DFT results

SevenNet-0+D3(BJ) (machine-learned potential) predicts that BiSbBr6 [C2] has a polycrystalline shear modulus in the Voigt-Reuss-Hill approximation of 4.69 GPa, a Young's modulus E in the Hill approximation of 12.19 GPa, a highest zone-center phonon frequency of the computed cell of 153.2 1/cm, a ΔE_mix vs. C2/m BiBr3 and C2/m SbBr3 of 0.136 meV/atom and a Poisson's ratio from the Hill-averaged bulk and shear moduli of 0.301.
Stillinger-Weber (force field) predicts that Zn6Se2STe3 [P31m, No. 157] has a polycrystalline shear modulus in the Voigt-Reuss-Hill approximation of 34.03 GPa, a Young's modulus E in the Hill approximation of 89.95 GPa, a highest zone-center phonon frequency of the computed cell of 407.1 1/cm and a ΔE_mix vs. P3m1 Zn2SeTe and P3m1 Zn2STe of -1.313 meV/atom.
PET-OMAD-S (machine-learned potential) gives Pd4Te5Se3 [R3, No. 146] a polycrystalline shear modulus in the Voigt-Reuss-Hill approximation of 23.94 GPa, a Young's modulus E in the Hill approximation of 65.58 GPa, a highest zone-center phonon frequency of the computed cell of 189.4 1/cm, a ΔE_mix vs. Pa-3 PdTe2 and Pa-3 PdSe2 of 5.163 meV/atom, a Poisson's ratio from the Hill-averaged bulk and shear moduli of 0.369 and a polycrystalline longitudinal elastic wave velocity vl of 3.769 km/s.
DFT (PBEsol) predicts that NaH [Fm-3m] has a polycrystalline shear modulus in the Voigt-Reuss-Hill approximation of 20.39 GPa, a Young's modulus E in the Hill approximation of 47.72 GPa, a c11 of 47.68 GPa, a c12 of 12.31 GPa, a c44 of 22.43 GPa and a Poisson's ratio from the Hill-averaged bulk and shear moduli of 0.170.
MACE-MPA-0 (machine-learned potential) gives SiGe3N4O2 [P1, No. 1] a polycrystalline shear modulus in the Voigt-Reuss-Hill approximation of 61.92 GPa, a Young's modulus E in the Hill approximation of 152.7 GPa, a highest zone-center phonon frequency of the computed cell of 915.6 1/cm, a ΔE_mix vs. Cmc21 Si2N2O and Cmc21 Ge2N2O of 0.324 meV/atom, a Poisson's ratio from the Hill-averaged bulk and shear moduli of 0.233 and a polycrystalline longitudinal elastic wave velocity vl of 6.630 km/s.
DFT (PBE) gives In4PN3 [P-43m] a polycrystalline shear modulus in the Voigt-Reuss-Hill approximation of 41.44 GPa, a Young's modulus E in the Hill approximation of 109.0 GPa, a ΔE_mix vs. F-43m InP and F-43m InN of 121.2 meV/atom, a Poisson's ratio from the Hill-averaged bulk and shear moduli of 0.315, a Vickers hardness predicted by an empirical model of 6.258 GPa and a polycrystalline longitudinal elastic wave velocity vl of 5.051 km/s.
PET-OMat-S (machine-learned potential) predicts that Fe3Mn [Cmmm, No. 65] has a polycrystalline shear modulus in the Voigt-Reuss-Hill approximation of 80.80 GPa, a Young's modulus E in the Hill approximation of 207.7 GPa, a Poisson's ratio from the Hill-averaged bulk and shear moduli of 0.285, a polycrystalline longitudinal elastic wave velocity vl of 5.728 km/s, a transverse elastic wave velocity in the polycrystal of 3.139 km/s and a θD from elastic constants of 464.9 K.
PET-OMAD-S (machine-learned potential) gives In7AlP3As2Sb3 [Pm, No. 6] a polycrystalline shear modulus in the Voigt-Reuss-Hill approximation of 24.26 GPa, a Young's modulus E in the Hill approximation of 63.13 GPa, a highest zone-center phonon frequency of the computed cell of 393.2 1/cm, a ΔE_mix vs. Pm In8P3As2Sb3 and Pm Al8P3As2Sb3 of 0.032 meV/atom, a Poisson's ratio from the Hill-averaged bulk and shear moduli of 0.301 and a Vickers hardness predicted by an empirical model of 3.663 GPa.
MACE-MPA-0+D3(BJ) (machine-learned potential) predicts that NiRuSi2 [P21, No. 4] has a polycrystalline shear modulus in the Voigt-Reuss-Hill approximation of 96.38 GPa, a Young's modulus E in the Hill approximation of 255.1 GPa, a Poisson's ratio from the Hill-averaged bulk and shear moduli of 0.323, a polycrystalline longitudinal elastic wave velocity vl of 6.959 km/s, a transverse elastic wave velocity in the polycrystal of 3.557 km/s and a θD from elastic constants of 521.6 K.
Stillinger-Weber (force field) predicts that Cd3Zn2S2Se3 [Cm] has a polycrystalline shear modulus in the Voigt-Reuss-Hill approximation of 34.99 GPa and a Young's modulus E in the Hill approximation of 89.03 GPa.
DFT (PBEsol) predicts that In6P4SbAs [C222] has a polycrystalline shear modulus in the Voigt-Reuss-Hill approximation of 27.84 GPa, a Young's modulus E in the Hill approximation of 72.18 GPa, a highest zone-center phonon frequency of the computed cell of 315.7 1/cm, a ΔE_mix vs. I-4m2 In3P2As and I-4m2 In3P2Sb of 2.379 meV/atom, a Poisson's ratio from the Hill-averaged bulk and shear moduli of 0.297 and a Vickers hardness predicted by an empirical model of 4.203 GPa.
In the lab, BN (phase not stated) shows a Young's modulus of 83 GPa (ceramic, hot-pressed, 5% porosity). In the lab, BN (zincblende, F-43m) shows a shear modulus of 410 GPa (ceramic, resonance ultrasound spectroscopy with micromechanics correction). r2SCAN+rVV10 predicts that BN [P-6m2, No. 187] has a polycrystalline shear modulus in the Voigt-Reuss-Hill approximation of 101.5 GPa, a Young's modulus E in the Hill approximation of 247.1 GPa, a c11 of 931.5 GPa, a c12 of 205.5 GPa, a c13 of -0.96 GPa and a c33 of 38.05 GPa.
DFT (PBE) gives Si4GeC3 [P-43m] a polycrystalline shear modulus in the Voigt-Reuss-Hill approximation of 109.0 GPa, a Young's modulus E in the Hill approximation of 264.3 GPa, a ΔE_mix vs. F-43m SiGe and F-43m SiC of 404.0 meV/atom, a Poisson's ratio from the Hill-averaged bulk and shear moduli of 0.212, a Vickers hardness predicted by an empirical model of 16.46 GPa and a polycrystalline longitudinal elastic wave velocity vl of 9.143 km/s.
MACE-MPA-0 (machine-learned potential) predicts that WSnO5 [Pmc21, No. 26] (remark: doubtful) has a polycrystalline shear modulus in the Voigt-Reuss-Hill approximation of 70.76 GPa, a Young's modulus E in the Hill approximation of 183.4 GPa, a highest zone-center phonon frequency of the computed cell of 874.7 1/cm, a Poisson's ratio from the Hill-averaged bulk and shear moduli of 0.296, a polycrystalline longitudinal elastic wave velocity vl of 6.124 km/s and a transverse elastic wave velocity in the polycrystal of 3.296 km/s.
MACE-MPA-0+D3(BJ) (machine-learned potential) gives Al2InScO6 [Cm, No. 8] a polycrystalline shear modulus in the Voigt-Reuss-Hill approximation of 73.01 GPa, a Young's modulus E in the Hill approximation of 189.7 GPa, a highest zone-center phonon frequency of the computed cell of 770.4 1/cm, a ΔE_mix vs. C2/m InAlO3 and C2/m ScAlO3 of 7.260 meV/atom, a Poisson's ratio from the Hill-averaged bulk and shear moduli of 0.299 and a polycrystalline longitudinal elastic wave velocity vl of 7.592 km/s.
DFT-LDA gives BaSrTi2O6 [Fm-3m] a polycrystalline shear modulus in the Voigt-Reuss-Hill approximation of 127.9 GPa, a Young's modulus E in the Hill approximation of 315.1 GPa, a Poisson's ratio from the Hill-averaged bulk and shear moduli of 0.232, a polycrystalline longitudinal elastic wave velocity vl of 7.945 km/s, a transverse elastic wave velocity in the polycrystal of 4.696 km/s and a θD from elastic constants of 677.9 K.